First-principles data

the calcium vanadium oxide CaV$_{3}$O$_{8}$ in P2$_{1}$/m was studied in r2SCAN+U, where its energy of formation equals -2.62 eV/atom.

the hafnium vanadium bromide HfVBr$_{6}$ in R3 was studied in r2SCAN+U, where its shear modulus equals 7 GPa and its Young's modulus equals 17 GPa.

The (100) surface of Rb2InGe4As7 in Cm was studied in r2SCAN, where its surface energy equals 0.24 J/m2.

intermetallic HfZnAl$_{2}$ in P4/mmm was studied in r2SCAN, where its energy of formation equals -0.42 eV/atom.

Within r2SCAN, intermetallic Cs$_{2}$RbAu$_{7}$ in Cmmm is found to have a volume of 28.4 Å³/atom.

Within r2SCAN, MoRu2 in Cmcm is found to have a root-mean-square Fermi velocity of 4.28 10⁵ m/s, a plasma frequency along a of 4.67 eV, a plasma frequency along b of 5.40 eV and a plasma frequency along c of 6.66 eV.

Within r2SCAN, 9R-barium metagermanate in R-3m is found to have a lattice thermal conductivity along a at 300 K by the Boltzmann equation in r2SCAN of 5.05 W/(m K), a lattice thermal conductivity along b at 300 K by the Boltzmann equation in r2SCAN of 5.05 W/(m K), a lattice thermal conductivity along c at 300 K by the Boltzmann equation in r2SCAN of 5.18 W/(m K), a free path beyond which half of the heat is carried at 300 K by the Boltzmann equation in r2SCAN of 30.4 nm, a mean lattice thermal conductivity with one isotope of each element at 300 K by the Boltzmann equation in r2SCAN of 5.13 W/(m K) and a share of the heat-carrying phonons' scattering that is by four-phonon collisions at 300 K by the Boltzmann equation in r2SCAN of 6.3 %.

PbSb$_{2}$Te$_{4}$ in R-3m (temperature: 300) was studied in Boltzmann equation in r2SCAN+rVV10, where its mean lattice thermal conductivity at 300 K by the Boltzmann equation in r2SCAN equals 1.06 W/(m K), its lattice thermal conductivity in its worst direction at 300 K by the Boltzmann equation in r2SCAN equals 0.56 W/(m K), its ratio of the best direction's lattice thermal conductivity to the worst's at 300 K by the Boltzmann equation in r2SCAN equals 2.35, its mean width of the phonons, as a share of their frequency, at 300 K by the Boltzmann equation in r2SCAN equals 3.90 % and its share of the lattice thermal conductivity that is tunnelling between modes at 300 K by the Boltzmann equation in r2SCAN equals 18.00 %.

Within HSE06, the calcium hafnium oxide Ca$_{6}$HfO$_{8}$ in Fm-3m is found to have a volume of 14.5 Å³/atom.

the cesium rubidium sulfide Cs$_{6}$RbS in C2/c was studied in r2SCAN, where its density equals 1.97 g/cm³, its energy above competing phases equals 28 meV/atom, its cohesive energy equals 1.42 eV/atom and its states at Fermi level equals 0.75 per eV per atom.

When CaGeO3 (P-1) is measured, the formation enthalpy is -1280 kJ/mol (298 K, thermochemical tables). Within r2SCANh, CaGeO3 in I41/a is found to have an energy of formation of -2.55 eV/atom.

In the lab, LiTaO3 (R3c) shows a band gap of 4.7 eV. ferroelectric LiTaO3 in R3c was studied in PBE0, where its calculated band gap equals 6.19 eV.

yttrium oxyselenide in P-3m1 was studied in r2SCAN+rVV10, where its bulk modulus equals 121 GPa.

the lithium hafnium nitride LiHf$_{2}$N$_{3}$ in Cmcm was studied in r2SCAN, where its net moment equals 0.00 μB/atom.

Within r2SCAN+U, the chromium titanium niobium oxide CrTiNbO$_{6}$ in P4$_{2}$nm is found to have a net moment of 0.00 μB/atom.

the niobium telluride Nb$_{3}$Te$_{2}$ in I4/mmm was studied in optB86b-vdW, where its density equals 7.91 g/cm³, its energy above competing phases equals -9 meV/atom and its states at Fermi level equals 0.52 per eV per atom.

Within r2SCAN, the (111) face of intermetallic Sc$_{2}$RuIn in Fm-3m is found to have a work function of 3.73 eV.

Within HSE06, the thallium silver cadmium telluride TlAgCdTe$_{3}$ in Cm is found to have a calculated least direct gap of 0.24 eV and a calculated band gap with spin-orbit coupling of 0.00 eV.

intermetallic Sr$_{2}$CuGa in R3m was studied in r2SCAN, where its energy of formation equals -0.28 eV/atom.

Within r2SCAN+rVV10, ordered ZnSe$_{0.8}$S$_{0.2}$ in I-4 is found to have an energy of formation of -0.85 eV/atom.

intermetallic MnPd$_{2}$Cu$_{5}$ in Pbam was studied in r2SCAN, where its shear modulus equals 61 GPa and its Young's modulus equals 161 GPa.

Within r2SCAN, WNi4 in I4/m is found to have a density of 12.24 g/cm³, an energy above competing phases of -7 meV/atom, a cohesive energy of 5.38 eV/atom and a states at Fermi level of 0.87 per eV per atom.

Within r2SCANh, Bi$_{2}$Te$_{4}$O$_{11}$ in C2/c is found to have a static permittivity of 31.3.

the cesium copper selenide CsCu$_{4}$Se$_{3}$ in P4/mmm was studied in r2SCAN, where its bulk modulus equals 43 GPa.

Within HSE06+D3, chalcopyrite lithium gallium ditelluride is found to have an energy of formation of -0.71 eV/atom.

In experiments on CuInSnS4 (cubic, Fd-3m), the density is 4.906 g/cm³ (calculated from X-ray cell). spinel CuInSnS$_{4}$ in Imma was studied in r2SCAN+rVV10, where its density equals 4.91 g/cm³, its energy above competing phases equals -27 meV/atom and its cohesive energy equals 3.84 eV/atom.

Within r2SCAN, LaCoN3 in P4bm is found to have a volume of 11.8 Å³/atom.

Within r2SCAN, the (100) surface of Er2Be2SiO7 in P-421m (remark: 4f levels left out) is found to have an ionization energy of 6.17 eV.

Within r2SCAN+rVV10, the (110) face of intermetallic Rb$_{3}$AuSn$_{4}$ in Pmmn is found to have a surface energy of 0.28 J/m2.

Na$_{5}$Mn$_{3}$Sb$_{2}$O$_{10}$ in P1 was studied in r2SCAN+U, where its lowest optical vibration at Γ equals 80 cm⁻¹.

Within a learned potential, intermetallic Zr$_{6}$ZnIn$_{5}$ in Cmmm (pair: In Zn) is found to have a cost of the cheapest exchange of two atoms by a learned potential, in cells that it relaxed and DFT didn't of 0.04 eV and a height of the lowest other order in the smallest cells, or in any if it lies clearly below the crystal, by a learned potential, in cells that it relaxed and DFT didn't of -2 meV per atom.

Ag2CdSiTe4 in I-42m was studied in HSE06, where its calculated band gap equals 1.07 eV.